{"compound": "Ni2PtCo", "space_group": "P4/mmm, No. 123", "system": "Ni-site Fe (Fe_Ni), 12.5% Fe doping", "method": "r2SCAN", "density of states N(E) averaged over approximately E_F ± 0.4 eV [states/eV per atom]": 0.874, "spin polarisation in the vicinity of the Fermi level [%]": -65.90, "total magnetization of the cell [μ_B]": 17.78, "largest single-site spin moment (m_max) [μ_B]": 3.114}
{"compound": "Pd5Ba", "space_group": "P6/mmm, No. 191", "system": "Ba-site Sr (Sr_Ba), substitution level 1/6", "method": "r2SCAN", "density of states N(E) averaged over approximately E_F ± 0.4 eV [states/eV per atom]": 0.826}
{"compound": "Ga2Cu2LaMg", "space_group": "C2/m, No. 12", "system": "neutral He interstitial (He_i), 24-atom host supercell", "method": "optPBE-vdW", "density of states N(E) averaged over approximately E_F ± 0.4 eV [states/eV per atom]": 0.502}
{"compound": "Ni8ScP2", "space_group": "C2/m, No. 12", "method": "PBEsol", "density of states N(E) averaged over approximately E_F ± 0.4 eV [states/eV per atom]": 0.833, "isotropic shear modulus μ (Hill approximation) [GPa]": 76.07, "polycrystalline Young's modulus (Hill) [GPa]": 202.9, "isotropic Poisson ratio (VRH)": 0.334, "longitudinal sound velocity v_l (polycrystalline) [km s⁻¹]": 6.342, "transverse sound velocity v_t of the polycrystalline aggregate [km s⁻¹]": 3.168}
{"compound": "ZnAuGe", "space_group": "F-43m, No. 216", "system": "Zn-site Al (Al_Zn), substitution level 1/8", "method": "HISS", "density of states N(E) averaged over approximately E_F ± 0.4 eV [states/eV per atom]": 0.229}
{"compound": "C14 Laves phase Co2Ta", "system": "Co-site Zn (Zn_Co) (site 1 of 2), substitution level 1/24", "method": "HISS", "remark": "doubtful: the cells may be in different spin or electronic states, so their differences needn't come from the stated change", "density of states N(E) averaged over approximately E_F ± 0.4 eV [states/eV per atom]": 0.342, "spin polarisation in the vicinity of the Fermi level [%]": 41.25, "total magnetization of the cell [μ_B]": 47.21, "largest single-site spin moment (m_max) [μ_B]": 2.111}
{"compound": "CuAgY", "space_group": "I4mm, No. 107", "method": "PBEsol", "density of states N(E) averaged over approximately E_F ± 0.4 eV [states/eV per atom]": 0.415}
{"compound": "TaNiP", "space_group": "Pnma", "system": "neutral Ta vacancy, 24-atom cell", "method": "HSE06", "density of states N(E) averaged over approximately E_F ± 0.4 eV [states/eV per atom]": 0.311}
{"compound": "MoNbTa2C3", "space_group": "R3m, No. 160", "system": "Ta-site Mn (Mn_Ta) (3-fold site), substitution level 1/8", "method": "r2SCAN", "density of states N(E) averaged over approximately E_F ± 0.4 eV [states/eV per atom]": 0.319, "spin polarisation in the vicinity of the Fermi level [%]": -1.46, "total magnetization of the cell [μ_B]": 3.707, "largest single-site spin moment (m_max) [μ_B]": 3.380}
{"compound": "SnAg5Pd6", "space_group": "P2/m, No. 10", "system": "neutral Pd-on-Ag antisite defect (Pd_Ag) (next to 2 Ag, 8 Pd and 2 Sn), 24-atom host supercell", "method": "PBEsol", "density of states N(E) averaged over approximately E_F ± 0.4 eV [states/eV per atom]": 0.439}
{"compound": "Sc5Te2", "space_group": "Cmcm, No. 63", "system": "neutral interstitial Te (Te_i), 28-atom host supercell", "method": "LDA", "density of states N(E) averaged over approximately E_F ± 0.4 eV [states/eV per atom]": 0.976}
{"compound": "NiTi2", "space_group": "I4/mcm, No. 140", "system": "neutral missing Ni atom (V_Ni), 24-atom host supercell", "method": "r2SCAN", "density of states N(E) averaged over approximately E_F ± 0.4 eV [states/eV per atom]": 1.424}
{"compound": "RhZrMg2", "space_group": "F-43m, No. 216", "system": "neutral missing Rh atom (V_Rh), 32-atom host supercell", "method": "HSEsol", "density of states N(E) averaged over approximately E_F ± 0.4 eV [states/eV per atom]": 0.620}
{"compound": "BiPd3Hf3Sb2", "space_group": "P-62m, No. 189", "method": "LAK", "density of states N(E) averaged over approximately E_F ± 0.4 eV [states/eV per atom]": 0.582}
{"compound": "Ti2C", "space_group": "I41/amd, No. 141", "system": "C-site Ge (Ge_C), substitution level 1/8", "method": "MGGAC", "density of states N(E) averaged over approximately E_F ± 0.4 eV [states/eV per atom]": 0.562}
{"compound": "Nb2Zr2C3", "space_group": "R-3m, No. 166", "method": "HSE06", "density of states N(E) averaged over approximately E_F ± 0.4 eV [states/eV per atom]": 0.390}
{"compound": "D019 AlNi3", "method": "r2SCAN", "density of states N(E) averaged over approximately E_F ± 0.4 eV [states/eV per atom]": 0.740, "spin polarisation in the vicinity of the Fermi level [%]": -43.88, "largest single-site spin moment (m_max) [μ_B]": 0.289, "expt.": "AlNi3 (cubic Cu3Au type (L1_2), Pm-3m): ordered moment = 0.075 μB (for Ni, magnetisation)"}
{"compound": "Ta4Pd", "space_group": "P-1", "method": "revTPSS", "density of states N(E) averaged over approximately E_F ± 0.4 eV [states/eV per atom]": 0.863}
{"compound": "BaIrNiZn", "space_group": "R3m", "method": "r2SCAN-L", "density of states N(E) averaged over approximately E_F ± 0.4 eV [states/eV per atom]": 0.661}
{"compound": "TiHfGe", "space_group": "I4/mmm, No. 139", "system": "neutral Ge-on-Hf antisite defect (Ge_Hf), 30-atom host supercell", "method": "HSEsol", "density of states N(E) averaged over approximately E_F ± 0.4 eV [states/eV per atom]": 0.602}
{"compound": "La2MgSi2", "space_group": "P4/mbm, No. 127", "system": "neutral missing Mg atom (V_Mg), 30-atom host supercell", "method": "HSE06", "density of states N(E) averaged over approximately E_F ± 0.4 eV [states/eV per atom]": 0.367}
{"compound": "Al5W2Ti", "space_group": "P4/mmm, No. 123", "system": "neutral Al-on-W antisite defect (Al_W) (next to 12 Al), 32-atom host supercell", "method": "r2SCAN+SOC", "density of states N(E) averaged over approximately E_F ± 0.4 eV [states/eV per atom]": 0.475}
{"compound": "La6GeTe5", "space_group": "C2/m", "system": "Br substituting for Te (site 3 of 3), 1 in 15", "method": "r2SCAN+SOC", "density of states N(E) averaged over approximately E_F ± 0.4 eV [states/eV per atom]": 0.565}
{"compound": "YPd5Al", "space_group": "P4/mmm", "method": "r2SCAN+rVV10", "density of states N(E) averaged over approximately E_F ± 0.4 eV [states/eV per atom]": 0.347}
{"compound": "Ag2Pd9Cr", "space_group": "P4/mmm, No. 123", "system": "Pd-site Cd (Cd_Pd) (site 1 of 4), substitution level 1/18", "method": "HISS", "remark": "not the ground state", "density of states N(E) averaged over approximately E_F ± 0.4 eV [states/eV per atom]": 0.347, "spin polarisation in the vicinity of the Fermi level [%]": 19.43, "largest single-site spin moment (m_max) [μ_B]": 3.690}
{"compound": "Ti3Hf3GeSi2", "space_group": "P31m, No. 157", "method": "r2SCAN+SOC", "density of states N(E) averaged over approximately E_F ± 0.4 eV [states/eV per atom]": 0.592}
{"compound": "spinel V2MgO4", "method": "mBEEF", "remark": "not the ground state", "density of states N(E) averaged over approximately E_F ± 0.4 eV [states/eV per atom]": 0.524, "spin polarisation in the vicinity of the Fermi level [%]": 100, "largest single-site spin moment (m_max) [μ_B]": 1.924, "expt.": "ordered moment = 0.47 μB (for V, the component along c, at a low temperature, by neutron diffraction, on a single crystal)"}
{"compound": "ZrCo2Si2", "space_group": "I4/mmm, No. 139", "system": "Zr-site Ga (Ga_Zr), substitution level 1/5", "method": "HSE06", "density of states N(E) averaged over approximately E_F ± 0.4 eV [states/eV per atom]": 0.285}
{"compound": "Hf2RhAl3", "space_group": "R-3m", "system": "Ge substituting for Al, 16.7% Ge", "method": "PBEsol", "density of states N(E) averaged over approximately E_F ± 0.4 eV [states/eV per atom]": 0.745}
{"compound": "AlGaTa4C2", "space_group": "P-6m2, No. 187", "system": "C-site B (B_C), substitution level 1/8", "method": "PBEsol", "density of states N(E) averaged over approximately E_F ± 0.4 eV [states/eV per atom]": 0.324}
{"compound": "MgRhCo2C", "space_group": "P4/mmm", "system": "neutral C-on-Co antisite, 30-atom cell", "method": "PBEsol", "density of states N(E) averaged over approximately E_F ± 0.4 eV [states/eV per atom]": 0.859, "spin polarisation in the vicinity of the Fermi level [%]": -29.35, "total magnetization of the cell [μ_B]": 5.298, "largest single-site spin moment (m_max) [μ_B]": 0.678}
{"compound": "Ti5MoCu2", "space_group": "I4/mmm", "method": "r2SCAN", "density of states N(E) averaged over approximately E_F ± 0.4 eV [states/eV per atom]": 1.266}